Calculated properties

When AsBiIn4P2 (R3m) is calculated with SevenNet-l3i5 (machine-learned potential), the mean atomic volume is 30.4 Å³ per atom. We ran DFT (PBE) on Mg3CdF8 (Pmmm) and found that its mean atomic volume is 12.8 Å³ per atom. When CdPbTe2 (R-3m) is calculated with PET-OMat-S (machine-learned potential), the mean atomic volume is 32.0 Å³ per atom. When Ca3CdO4 (Cmmm) (-0.5% [100] uniaxial strain) is calculated with r2SCAN meta-GGA, the mean atomic volume is 13.6 Å³ per atom. We ran DFT (PBEsol) on Al6As2InN5 (Imm2) and found that its mean atomic volume is 13.8 Å³ per atom. We ran DFT (PBE) on ordered Ga0.8Al0.2P (Cm) and found that its mean atomic volume is 20.9 Å³ per atom. When CoLa2O6Ti (Fm-3m) is calculated with SevenNet-0 (machine-learned potential), the mean atomic volume is 12.3 Å³ per atom. We ran r2SCAN+D3(BJ)-ATM on B2 LaMg (Pm-3m) (-2% (001) biaxial strain) and found that its mean atomic volume is 30.3 Å³ per atom. Experimentally, unstrained LaMg (Pm-3m) has a volume of 31.17 Å³/atom (diffraction). When ordered Cd0.5Zn0.5Se (P3m1) is calculated with DFT (PBE), the mean atomic volume is 26.5 Å³ per atom. We ran SevenNet-l3i5 (machine-learned potential) on GaN2Y (I4_1/amd) and found that its mean atomic volume is 12.6 Å³ per atom. When wurtzite InN (P63mc) is calculated with DFT (PBEsol), the mean atomic volume is 15.5 Å³ per atom. When it is measured, the volume is 15.39 Å³/atom (diffraction). We ran DFT-LDA on rock-salt TiN (Fm-3m) (-2% uniaxial strain along [001]) and found that its mean atomic volume is 9.0 Å³ per atom. Measurements on unstrained TiN (Fm-3m) find a volume of 9.49 Å³/atom (diffraction).